Calculated properties

Within LDA, FeNbTe4 (space group P2/m) is found to have an electronic density of states near the Fermi level (within about 0.2 eV) of 0.694 states/eV per atom, a spin polarization near EF of -22.92 % and a largest on-site spin moment of 1.244 μB. KBiHf2O6 (space group Pmm2) (+3% uniaxial strain along [010], other dimensions held) was studied in r2SCAN, where its σ_uniaxial (tensile > 0) equals 7.083 GPa. Sn4S2SeTe (space group Cmmm) was studied in PBE, where its computed electronic band gap equals 0.00 eV. KBa4Bi3O (space group I4/mcm) (on the lattice of KBa4Sb3O) was studied in SevenNet-0 (machine-learned potential), where its elastic constant C44 equals 11.11 GPa, its VRH Poisson's ratio equals 0.326, its longitudinal sound velocity vl (polycrystalline) equals 2.426 km s⁻¹, its transverse elastic wave velocity in the polycrystal equals 1.234 km s⁻¹ and its elastic-constant Debye temperature TD equals 123.2 K. Within PBE, MgZn4S5 (space group R3m) (+1% biaxial strain in the (0001) plane) is found to have an electron effective mass m* of 0.19 m0. Within PET-MAD-S 1.6 (machine-learned potential), hexagonal zinc sulfide (+1.5% biaxial strain in the (10-10) plane, other dimensions held) is found to have a strain energy of 4.780 meV/atom and a mean in-plane stress (negative in compression) of 2.509 GPa. La (space group Im-3m) (at 2 GPa) was studied in SCAN, where its electronic density of states near the Fermi level (within about 0.2 eV) equals 2.635 states/eV per atom and its mean Fermi velocity ⟨vF⟩ equals 3.178 10⁵ m/s. Within PBEsol, GeSiCSn (space group P3m1) is found to have a formation energy from the elements of 0.44 eV per atom. Within GW (G₀W₀@PBE), S (space group P3221) (-1.5% uniaxial strain along [1-100]) is found to have a computed electronic band gap of 2.85 eV. Measurements on unstrained S (Fddd) find a band gap of 2.65 eV (298 K). Within r2SCAN, rock-salt lead telluride (at 0.5 GPa) is found to have a computed minimum direct band gap of 1.014 eV. Experiment gives PbTe (rocksalt, Fm-3m) at ambient pressure a smallest direct gap of 0.32 eV (300 K, direct). NiCu (space group Cmmm) was studied in PBE (remark: doubtful: it includes the strain energy of another functional's geometry), where its total energy with respect to the P4/mmm structure equals 15.43 meV/atom. W2Mo2GeSi7 (space group Pm) was studied in MACE-MPA-0 (machine-learned potential) (remark: without LO-TO splitting), where its top zone-centre optical mode equals 391 cm⁻¹. YPd2B2C (yttrium palladium borocarbide) (space group I4/mmm) was studied in PBE, where its cell volume per atom equals 12.8 A^3/atom. Within PBE+D3(BJ), Cd3In (space group Immm) is found to have a cell volume per atom of 23.3 A^3/atom. GaVO4 (gallium vanadate) (space group Cmmm) was studied in MACE-MPA-0+D3(BJ) (machine-learned potential), where its K0 equals 190 GPa. CoCu3 (space group Cmmm) was studied in WC, where its computed electronic band gap equals 0.00 eV. Ge3C (space group P3m1) was studied in LDA, where its transverse elastic wave velocity in the polycrystal equals 3.223 km s⁻¹ and its elastic-constant Debye temperature TD equals 420.8 K. Within PBEsol, Cu2ZnSnO4 (space group P-3m1) is found to have a spin polarization near EF of -43.26 % and a largest on-site spin moment of 0.171 μB. Within PW91, CsCl-type rubidium bromide (space group Pm-3m) (+1.5% uniaxial strain along [110]) is found to have a computed minimum direct band gap of 4.325 eV. Measurements on unstrained RbBr (rocksalt, Fm-3m) find a band gap of 7.4 eV. cinnabar CdTe (space group P3121) was studied in MACE-MPA-0 (machine-learned potential), where its cell volume per atom equals 32.2 A^3/atom. As measured, CdTe (F-43m) has a volume of 34.01 Å³/atom (diffraction). MgZrCSe (space group P3m1) was studied in PET-OMAD-S+D3(BJ) (machine-learned potential) (remark: without LO-TO splitting), where its top zone-centre optical mode equals 729 cm⁻¹. BaPbSn2O6 (space group Amm2) (+1.6% biaxial strain in the (001) plane) was studied in vdW-DF-C09, where its cell volume per atom equals 14.6 A^3/atom. In2GaAlO6 (space group P-6m2) (-1.6% uniaxial strain along [0001]) was studied in PBEsol+D3(BJ), where its electron effective mass m* equals 0.21 m0. Within r2SCAN, W3Ge2Si4 (space group Cm) (+2.25% biaxial strain in the (001) plane) is found to have a cell volume per atom of 14.5 A^3/atom.